DFT results

Crystal; Space group; System; Method; Remark; Ionization potential [eV]; lab value
Sb2Se3; Pnma; sheet, 1 layer; PBEsol+D3; -; 5.21; Sb2Se3 (orthorhombic, Pbnm setting, Pnma): ionisation energy 5.13 eV ((100) face, XPS valence band edge and secondary electron cut-off)
BiSbSeS2; -; sheet; PBE+D3(BJ); -; 5.75; -
SiSn(100); Imm2; 8.4-Å-thick slab passivated with hydrogen; LDA; -; 4.57; -
CsCl (caesium chloride); Pm-3m; (110) face, 8.4 Å thick; LDA; -; 5.64; CsCl (Pm-3m): ionisation energy 7.71 eV (photoelectric threshold)
zinc-blende InP; F-43m; (110) surface, 10.5 Å film; PBE; -; 5.19; ionisation energy 5.77 eV (single crystal, (110) face, 1x1 surface)
zinc-blende AlAs; F-43m; (110) surface, 18.2 Å film; SCAN; -; 5.59; AlAs (F-43m): ionisation energy 6 eV
YScO3; R3c; (11-20) surface, 11.1 Å film; LDA; -; 6.26; -
MgV2O6 (magnesium metavanadate); C2/m; (010) face, 6.9 Å thick; LAK; -; 7.95; -
Hg2SSe(110); Pmc21; 3.7 Å thick; PBEsol; -; 5.32; -
Ga2Al3P4As(11-20); R3m; 5.8 Å thick; vdW-DF-C09; -; 5.38; -
SiH; P-3m1; sheet, 2 layers; PBE0@PBE; -; 5.87; -
monazite-type strontium chromate(VI); -; (001) face, 6.9 Å thick; PBE; doubtful; 7.45; -